orthorhombic Ni4B3 [Pnma, #62], at 3 GPa; GGA-PBEsol; cell volume per atom 8 Å³/atom [lab value: Ni4B3 (Pnma) at ambient pressure: volume = 8.36 Å³/atom (diffraction)]
cubic SnInCu [F-43m, #216], +1% uniaxial strain along [100]; GGA-PBEsol; cell volume per atom 21 Å³/atom
cubic Cd3CrTe4 [P-43m, #215]; r²SCAN; cell volume per atom 34 Å³/atom
Pd8Mn [I4/mmm]; WC; cell volume per atom 14 Å³/atom
tetragonal InAuS2 [P4_2/m, #84], -0.5% biaxial strain in the (001) plane; CHGNet 0.3.0 (machine-learned potential); cell volume per atom 30 Å³/atom
tetragonal AlNi4Y2Si3 [P-4m2, #115]; GGA-PBEsol; cell volume per atom 15 Å³/atom
monoclinic MnLaO3 [C2/m, #12]; GGA-PBEsol (remark: not the ground state); cell volume per atom 12 Å³/atom [lab value: MnLaO3 (Pnma): volume = 12.24 Å³/atom (diffraction)]
gamma-Mg2GeO4, at 2.5 GPa; r²SCAN+D3(BJ); cell volume per atom 10 Å³/atom [lab value: Mg2GeO4 (Fd-3m) at ambient pressure: volume = 10.01 Å³/atom (diffraction)]
ZrNbO4 [R-3m]; GGA-PBEsol; cell volume per atom 10 Å³/atom
orthorhombic ordered In0.4Ga0.6P [Imm2, #44], -1.6% biaxial strain in the (100) plane; GGA-PBEsol; cell volume per atom 22 Å³/atom
orthorhombic GaAlPt2Rh [Cmmm, #65], -1.2% biaxial strain in the (100) plane; GGA-PBEsol; cell volume per atom 14 Å³/atom
orthorhombic Mo2BaO4 [Imma, #74]; r²SCAN; cell volume per atom 14 Å³/atom
orthorhombic TiBa2STe2Se [Immm, #71]; r²SCAN; cell volume per atom 31 Å³/atom
tetragonal GaNi2Co [P4/mmm, #123], -2% biaxial strain in the (001) plane; SevenNet-l3i5 (machine-learned potential); cell volume per atom 11 Å³/atom
orthorhombic ordered Cd0.2Zn0.8O [Immm, #71], +3% uniaxial strain along [010]; GGA-PBEsol; cell volume per atom 11 Å³/atom
CuAl2-type Mo2B, -1.5% biaxial strain in the (100) plane; MACE-MPA-0 (machine-learned potential); cell volume per atom 12 Å³/atom [lab value: unstrained Mo2B (I4/mcm): volume = 12.15 Å³/atom (diffraction)]